Simulation summary

## In2GaAlO6 (space group P-6m2, no. 187)
DFT (PBE) results
remark: without LO-TO splitting
highest Γ-point phonon frequency: 695 1/cm

## In2Ga2AsSb3 (space group Imm2), at 0.5 GPa
r2SCAN meta-GGA results
average volume per atom: 26.4 Å³/atom

## InBiS2 (space group P-6m2, no. 187)
DFT (PBEsol) results
average volume per atom: 27.9 Å³/atom

## Ge2Si3 (space group R-3m, no. 166)
DFT (PBE) results
lattice parameter a: 3.943 angstrom
unit-cell parameter c: 48.29 angstrom
density ρ: 3.518 g/cm³
mean nearest-neighbour (NN) spacing: 2.401 angstrom
shortest center-to-vertex distance in the Si coordination polyhedron: 2.372 angstrom
maximum first-shell bond length around silicon: 2.423 angstrom

## InGa4As5 (space group I-4, no. 82)
r2SCAN meta-GGA results
me*: 0.04 mₑ

## chromium(II,III) fluoride (space group C2/c, no. 15)
DFT (PBE) results
average volume per atom: 13.4 Å³/atom
measured: volume = 12.85 Å³/atom (diffraction)

## As (space group Pm-3m)
LDA (VWN) results
Fermi velocity averaged over the Fermi surface: 16.76 10⁵ m/s

## MoSn2 (space group P6222, no. 180), keeping the MoPb2 lattice
DFT (PBEsol) results
remark: doubtful: the gap is so narrow that the bands may be crossed or inverted
computed smallest direct gap: 0.191 eV

## Cu2MgSiO4 (space group P-3m1, no. 164)
SevenNet-l3i5 (machine-learned potential) results
lowest q = 0 optical phonon frequency ν_opt (minus sign if imaginary): 59.50 1/cm

## Ti2RuCu (space group P21/m, no. 11)
PET-OMat-S (machine-learned potential) results
average volume per atom: 14.9 Å³/atom

## HgSnS2 (space group P4/mmm)
PW91 results
average volume per atom: 22.7 Å³/atom

## ZrVTa2Ti2C6 (space group P3m1, no. 156)
PET-OMAD-S (machine-learned potential) results
average volume per atom: 10.5 Å³/atom